{"compound": "hexagonal close-packed platinum", "experimental value": "Pt (Fm-3m): volume = 15.09 Å³/atom (diffraction)", "method": "EAM (force field)", "volume [Å³ per atom]": 15.1}
{"compound": "Ba2NiAg3Si2", "space_group": "P3m1, No. 156", "system": "4 GPa", "method": "PBEsol", "calculated band gap [eV]": 0.00}
{"compound": "inverse perovskite Sc3InN", "method": "vdW-DF-cx", "density of states within about 0.2 eV of the Fermi level [states/eV per atom]": 0.469}
{"compound": "wurtzite-stannite copper cadmium germanium sulfide", "space_group": "Pmn21, No. 31", "system": "-0.5% (010) biaxial strain", "experimental value": "unstrained Cu2CdGeS4 (Pmn21): volume = 19.85 Å³/atom (diffraction)", "method": "PBEsol", "volume [Å³ per atom]": 19.3}
{"compound": "antifluorite dimagnesium germanide", "experimental value": "band gap = 0.55 eV (polycrystal, thermal gap, extrapolated to 0 K)", "method": "HSE06", "calculated band gap [eV]": 0.52}
{"compound": "Li2RhGa", "space_group": "F-43m, No. 216", "system": "+1.2% (001) biaxial strain", "method": "PBEsol", "lowest optical phonon at the zone centre (negative if imaginary) [cm⁻¹]": 175.0}
{"compound": "USbS", "space_group": "I4/mmm, No. 139", "method": "MACE-MPA-0 (machine-learned potential)", "elastic constant C44 [GPa]": 40.04, "Poisson's ratio (Hill average)": 0.222, "longitudinal speed of sound in a polycrystal [km/s]": 3.720, "transverse speed of sound in a polycrystal [km/s]": 2.224, "elastic Debye temperature [K]": 256.5}
{"compound": "HfSn2S2Se4", "space_group": "P3m1, No. 156", "method": "HSE06+D3(BJ)", "calculated smallest direct gap [eV]": 1.723}
{"compound": "C29H23OP", "space_group": "Cc", "system": "at 2 GPa", "experimental value": "C29H23OP (Cc) at ambient pressure: volume = 10.57 Å³/atom (273 K, diffraction)", "method": "HSE06+D3(BJ)", "remark": "doubtful: the cell isn't fully relaxed", "volume [Å³ per atom]": 8.9}
{"compound": "K2NaUI6", "space_group": "Fm-3m", "method": "CAM-B3LYP", "largest spin moment on one atom [μB]": 2.928}
{"compound": "VO2 (vanadium(IV) oxide)", "space_group": "Pnnm, No. 58", "system": "lattice fixed to that of MnO2", "method": "r2SCAN", "remark": "doubtful", "density of states within about 0.2 eV of the Fermi level [states/eV per atom]": 0.476, "spin polarisation near the Fermi level [%]": 100, "largest spin moment on one atom [μB]": 1.092}
{"compound": "AgLiCdSiS4", "space_group": "I-4, No. 82", "method": "PBEsol", "calculated smallest direct gap [eV]": 1.954}
{"compound": "KInP2S7", "space_group": "C2, No. 5", "system": "2 GPa", "method": "LDA", "mean electron mass [electron masses]": 0.91}
{"compound": "spinel ZnGa2O4", "space_group": "Fd-3m", "system": "+1% biaxial strain in the (001) plane", "method": "HSE06", "remark": "doubtful", "hole mass (harmonic mean over directions) [m_e]": 1.494}
{"compound": "Au7Li", "space_group": "I4/mmm, No. 139", "method": "HSE06", "bulk modulus [GPa]": 129}
{"compound": "WV4C5", "space_group": "P3m1", "method": "PET-MAD-S 1.6 (machine-learned potential)", "energy of formation [eV per atom]": -0.09}
{"compound": "Hf2SnO", "space_group": "Fdd2, No. 43", "method": "PET-OMat-S (machine-learned potential)", "volume [Å³ per atom]": 18.2}
{"compound": "Lu5Mn2C7", "space_group": "Cmmm, No. 65", "method": "PBE", "largest spin moment on one atom [μB]": 0.830}
{"compound": "FeCo3Ni4", "space_group": "Immm, No. 71", "system": "-0.8% (100) biaxial strain", "method": "EAM (force field)", "volume [Å³ per atom]": 11.0}
{"compound": "TaRuCo2", "space_group": "I4/mmm", "method": "HSE06", "density of states within about 0.2 eV of the Fermi level [states/eV per atom]": 0.467, "mean Fermi velocity [10⁵ m/s]": 5.065}
{"compound": "TlIBr6", "space_group": "R-3m, No. 166", "method": "WC", "energy of formation [eV per atom]": -0.36}
{"compound": "Sc3InO6", "space_group": "R3, No. 146", "method": "WC", "mean electron mass [electron masses]": 0.58}
{"compound": "MgHfNbAg", "space_group": "P4mm, No. 99", "method": "PBEsol+DMFT", "largest lasting moment of a d shell in the paramagnet [μB]": 0.143, "largest instantaneous moment of a d shell [μB]": 1.789, "mass enhancement of the quasiparticles": 1.086}
{"compound": "NbMo2CrN2", "space_group": "P4mm, No. 99", "system": "+3% (001) biaxial strain", "method": "LDA", "calculated band gap [eV]": 0.00}